DFT results

Within DFT-PBE, hexagonal HfMo2N3 (#187) (+2.4% (0001) biaxial strain) is found to have a calculated bandgap energy of 0.0 eV.
Within PBE+D3(BJ), Ga3SbAs2 (P3m1) is found to have a calculated bandgap energy of 0.0 eV.
trigonal ordered MoS1.5Se0.5 (#156) (uniaxial ε_[11-20] = +3.6%, ε⊥ = 0) was studied in DFT (LDA), where its calculated bandgap energy equals 0.5 eV. As measured, MoS1.5Se0.5 (alloy, P63/mmc) has an optical gap of 1.79 eV (1 layer, photoluminescence).
Within LAK, orthorhombic AgCu5Al2 (#38) is found to have a calculated bandgap energy of 0.0 eV.
monoclinic molybdenum diphosphide (#12) (+3% (001) biaxial strain) was studied in DFT (LDA), where its calculated bandgap energy equals 0.0 eV. When unstrained MoP2 (orthorhombic Cmc21) is measured, the band gap is 0 eV (metallic, no gap).
Within PBEsol0, PbHgSe2 (P-6m2) is found to have a calculated bandgap energy of 0.7 eV.
Within r2SCAN+rVV10, Ga3B3N5P (P3m1) (on the lattice of Al3B3N5P) is found to have a calculated bandgap energy of 0.0 eV.
Within HSE06@PBE, hexagonal AlBN2 (#187) is found to have a calculated bandgap energy of 4.4 eV.